Task: estimate the DFT-PBEsol result for InAl6P2As5 (Imm2) (on the lattice of GaAl6P2As5) (remark: doubtful).
Answer: effective mass of electrons 0.35 mₑ

Task: estimate the DFT (LDA) result for WTaN2 (P-6m2, No. 187).
Answer: DOS within ~0.2 eV of E_F 0.400 states/eV per atom and average band velocity magnitude at E_F 5.658 10⁵ m/s

Task: estimate the DFT-PBEsol result for Zn3Cd2Se3Te2 (Cm, No. 8).
Answer: effective mass of electrons 0.07 mₑ

Task: estimate the rev-vdW-DF2 result for GaTa2Se2 (R-3m, No. 166) (-0.75% isotropic strain within the (0001) plane).
Answer: DOS within ~0.2 eV of E_F 0.453 states/eV per atom, energy difference ΔE with respect to the unstrained lattice 1.302 meV atom⁻¹ and average of the two in-plane principal stresses (tension taken as positive) -1.359 GPa

Experimentally, CuMoO4 (P-1) has a = 4.737, b = 4.872, c = 5.864 Å (crystal structure determination, on the paper's own axes).
Task: estimate the DFT-PBEsol result for CuMoO4-III (P-1) (remark: not the ground state).
Answer: lattice parameter along the a axis 4.700 Å, b-axis lattice constant 4.844 Å, c lattice constant 5.870 Å, crystallographic density D_x 5.630 g/cc and average nearest-neighbour interatomic distance 1.834 Å

Experimentally, PbTe (Fm-3m) has a volume of 33.36 Å³/atom (120 K, diffraction).
Task: estimate the GFN1-xTB (tight binding) result for PbTe (P63mc) (remark: doubtful: it relaxed to a cell whose proportions differ from the given one's by over 8%).
Answer: cell volume per atom 32.5 Å³/atom

Task: estimate the DFT-PBEsol result for Ga3FeMn2 (P4/mmm, No. 123).
Answer: DOS within ~0.4 eV of E_F 0.691 states/eV per atom, spin polarization around the Fermi energy -35.57 % and maximum site-projected spin moment 2.433 Bohr magnetons

Q: What does DFT-PBEsol give for InNi4Pt (P-6m2, No. 187)?
A: The E_f is 0.02 eV per atom.

Q: What does hybrid DFT (HSE06) give for BiTiBaNaO6 (F-43m, No. 216) (biaxially strained by +1% in the (001) plane, cell otherwise fixed) (remark: doubtful)?
A: The effective mass of electrons is 0.34 mₑ.

Task: estimate the TM result for GaRu2Sc3 (P4/mmm, No. 123) (-1% isotropic strain within the (001) plane).
Answer: DOS within ~0.2 eV of E_F 0.489 states/eV per atom, energy difference ΔE with respect to the unstrained lattice 2.443 meV atom⁻¹ and average of the two in-plane principal stresses (tension taken as positive) -2.264 GPa

Task: estimate the DFT (r2SCAN) result for VFe2Al (Fm-3m) (-0.5% biaxial strain in the (001) plane).
Answer: cell volume per atom 11.2 Å³/atom

Q: What does PBEsol+DMFT give for NiLi2Br5 (Cm, No. 8) (-1.6% isotropic strain within the (010) plane)?
A: The largest paramagnetic-state d-shell local moment at long times is 0.332 Bohr magnetons, the largest instantaneous d-electron local moment is 1.188 Bohr magnetons and the quasi-particle mass in units of the bare band mass is 1.677.